At the rev-vdW-DF2 level, LaSbS2Br2 (P21/c) shows an average volume per atom of 27.9 A^3/atom. Measurements on LaSbS2Br2 (P21/c) find a volume of 28.48 Å³/atom (diffraction).

According to revPBE, full-Heusler Pd<sub>2</sub>HfGa has an average volume per atom of 16.9 A^3/atom.

At the DFT (LDA) level, C15 HfZn<sub>2</sub> shows an average volume per atom of 15.2 A^3/atom. In experiments on it, the volume is 16.34 Å³/atom (diffraction).

According to RPBE, monoclinic Li<sub>2</sub>In<sub>2</sub>GeSe<sub>6</sub> (Cc, No. 9) has an average volume per atom of 29.0 A^3/atom. In the lab, it shows a volume of 25.68 Å³/atom (296 K, diffraction).

According to r2SCAN+D4, C14 ScMn<sub>2</sub> (P6<sub>3</sub>/mmc, No. 194) has an average volume per atom of 16.5 A^3/atom.

At the B3LYP level, monoclinic AsSeI (P2<sub>1</sub>/c, No. 14) (remark: it relaxed far from the starting structure) shows an average volume per atom of 50.8 A^3/atom. When it is measured, the volume is 30.09 Å³/atom (diffraction).

At the DFT-HSE06 level, LaRh (Cmcm) shows an average volume per atom of 23.5 A^3/atom.

At the PBE+D3 level, trigonal Mn<sub>2</sub>ZnAs<sub>2</sub> (P-3m1, No. 164) shows an average volume per atom of 14.8 A^3/atom. When Mn2ZnAs2 (P-3m1) is measured, the volume is 19.13 Å³/atom (diffraction).

According to DFT-r2SCAN, cubic Hf<sub>3</sub>N<sub>4</sub> has an average volume per atom of 10.8 A^3/atom. In the lab, Hf3N4 (I-43d) shows a volume of 10.75 Å³/atom (diffraction).

According to PBE+D3, UO2 (Fm-3m) has an average volume per atom of 13.1 A^3/atom. In experiments on it, the volume is 13.63 Å³/atom (diffraction).

At the optB88-vdW level, monoclinic NaSmP<sub>2</sub>S<sub>6</sub> (P2<sub>1</sub>/c, No. 14) shows an average volume per atom of 22.0 A^3/atom. In the lab, NaSmP2S6 (P21/c) shows a volume of 21.80 Å³/atom (diffraction).

At the RPBE level, α-K<sub>2</sub>Hg<sub>3</sub>Sn<sub>2</sub>S<sub>8</sub> shows an average volume per atom of 33.4 A^3/atom. In experiments on it, the volume is 27.20 Å³/atom (293 K, diffraction).

According to DFT-r2SCAN, GdRh (Pm-3m) has an average volume per atom of 20.5 A^3/atom. Experimentally, it has a volume of 20.27 Å³/atom (diffraction).

According to DFT-HSE06, HoPt3 (Pm-3m) has an average volume per atom of 16.8 A^3/atom. Experiment gives it a volume of 16.78 Å³/atom (diffraction).

At the DFT-r2SCAN level, rock salt KCl shows an average volume per atom of 31.1 A^3/atom. In the lab, it shows a volume of 31.15 Å³/atom (diffraction).

At the HSEsol level, tetragonal WOCl<sub>4</sub> (I4, No. 79) shows an average volume per atom of 25.9 A^3/atom. As measured, it has a volume of 23.94 Å³/atom (diffraction).

According to BEEF-vdW, tetragonal BaCuTeF (P4/nmm, No. 129) has an average volume per atom of 24.1 A^3/atom.

At the r2SCAN+rVV10 level, monoclinic Tl<sub>3</sub>CuNb<sub>2</sub>Se<sub>12</sub> (P2<sub>1</sub>/c, No. 14) shows an average volume per atom of 26.4 A^3/atom. As measured, Tl3CuNb2Se12 (P21/c) has a volume of 26.09 Å³/atom (175 K, diffraction).

According to HSEsol, cubic Y<sub>2</sub>O<sub>3</sub> (Ia-3, No. 206) has an average volume per atom of 14.5 A^3/atom. Measurements on it find a volume of 14.89 Å³/atom (diffraction).

At the rVV10 level, L21 Ni<sub>2</sub>HfAl shows an average volume per atom of 14.3 A^3/atom.

At the r2SCANh level, cubic Sb<sub>2</sub>O<sub>3</sub> shows an average volume per atom of 18.1 A^3/atom. In the lab, Sb2O3 (Fd-3m) shows a volume of 17.34 Å³/atom (diffraction).

At the MS2 level, zircon-type BiVO<sub>4</sub> shows an average volume per atom of 14.3 A^3/atom. In experiments on it, the volume is 14.63 Å³/atom (diffraction).

At the PBE0 level, Fe2VSn (Fm-3m) shows an average volume per atom of 14.2 A^3/atom. Experimentally, it has a volume of 13.23 Å³/atom (diffraction).

At the vdW-DF3-opt2 level, cubic Laves phase ZrMo<sub>2</sub> shows an average volume per atom of 18.0 A^3/atom. In experiments on it, the volume is 18.36 Å³/atom (diffraction).